{"formula": "TlSr2RuO6", "sg": "No. 12", "xc": "r²SCAN", "volume [A^3/atom]": 13.6}
{"formula": "Fe2TiO6", "sg": "No. 149", "xc": "r2SCAN+U", "volume [A^3/atom]": 9.9}
{"formula": "Rb2PdI2Br4", "sg": "No. 139", "experiment": "volume = 35.45 Å³/atom (diffraction)", "xc": "r2SCAN+rVV10", "volume [A^3/atom]": 33.4}
{"formula": "Ba2OsH6", "sg": "Fm-3m", "xc": "r²SCAN", "volume [A^3/atom]": 14.5}
{"formula": "CuAuS", "sg": "I4/mmm", "case": "no spin", "xc": "HSE06", "volume [A^3/atom]": 21.3}
{"formula": "TiCrAs", "sg": "No. 139", "xc": "r²SCAN", "volume [A^3/atom]": 15.0}
{"formula": "HfPd2", "sg": "No. 139", "xc": "r²SCAN", "volume [A^3/atom]": 16.8}
{"formula": "Ra3AsI3", "sg": "No. 47", "xc": "r²SCAN", "volume [A^3/atom]": 51.1}
{"formula": "Li5Mg4SiAs3", "sg": "No. 111", "xc": "r²SCAN", "volume [A^3/atom]": 18.6}
{"formula": "CNSeI", "sg": "No. 36", "xc": "r2SCAN+D4", "volume [A^3/atom]": 26.4}
{"formula": "TiVS2", "sg": "No. 187", "xc": "r²SCAN", "volume [A^3/atom]": 14.7}
{"formula": "YMn2Co3", "sg": "No. 191", "xc": "r²SCAN", "volume [A^3/atom]": 14.9}
{"formula": "Ti6Sb2H", "sg": "No. 115", "xc": "PBEsol", "volume [A^3/atom]": 15.5}
{"formula": "AgRhTe4", "sg": "No. 14", "xc": "r²SCAN", "volume [A^3/atom]": 25.5}
{"formula": "PdO2", "sg": "No. 58", "xc": "r²SCAN", "volume [A^3/atom]": 10.4}
{"formula": "Ba2MgF6", "sg": "P-3m1", "xc": "r²SCAN", "volume [A^3/atom]": 14.3}